Computed values

Ba3Ti2SnO9 [#65], at 10 GPa / MS2 (remark: doubtful) / direction-averaged hole mass m_h (harmonic mean): 1.166 m_e
SnGe4 [R3m], +1.2% biaxial strain in the (010) plane / MACE-MPA-0 (machine-learned potential) / atomic volume: 26.0 Å³ per atom
silver metaphosphate [#227] / GGA-PBE (remark: doubtful: the gap is so narrow that the bands may be inverted) / electron effective mass: 0.29 m_e
Nb2TiWO8 [#8], [001] axis strained uniaxially by -0.75% / SevenNet-0 (machine-learned potential) / strain energy per atom: 0.397 meV per atom / uniaxial stress (+ tensile, − compressive): -0.893 GPa
rhombohedral barium titanate [#160], +1.6% (10-10) biaxial strain, out-of-plane dimension fixed / HSE06 / computed electronic band gap: 4.23 eV; vs observed: unstrained BaTiO3 (perovskite): band gap 3.4 eV (thermal gap (electron-hole ionisation enthalpy), extrapolated to 0 K)
Ba2FeNbO6 [P4/mmm], +3% biaxial strain in the (001) plane, other dimensions held / revTPSS (remark: not the ground state) / total magnetic moment per atom: 0.45 μ_B/atom
natrite (sodium carbonate) / PET-MAD-S 1.6+D3(BJ) (machine-learned potential) / atomic volume: 11.0 Å³ per atom; vs observed: volume 11.39 Å³/atom (110 K, diffraction)
KBiZr2O6 [#123] / GGA-PBE / enthalpy of formation: -2.48 eV atom⁻¹
KLaTi2O6 [I-42m], -0.8% biaxial strain in the (001) plane / GGA-PBE / lattice parameter along the a axis: 5.488 Å / unit-cell edge length c: 7.989 Å / mass density: 5.104 g/cm³ / mean nearest-neighbour (NN) spacing: 2.097 Å / minimum first-shell distance around O: 1.966 Å / maximum first-shell O–neighbour separation r_max: 1.997 Å
ordered Al0.625Ga0.375Te0.5Se0.5, isolated sheet, isotropic in-plane strain of +1.6% / GGA-PBEsol / computed minimum vertical band gap: 1.358 eV
Rb2Ni3HfF12 [#166] / PBE+U / atomic volume: 16.7 Å³ per atom
cuprite-type silver oxide / GGA-PBE (remark: without LO-TO splitting) / top zone-centre optical mode: 514 1/cm; vs observed: highest zone-centre phonon 540 cm⁻¹ (powder, 300 K, far-infrared absorption)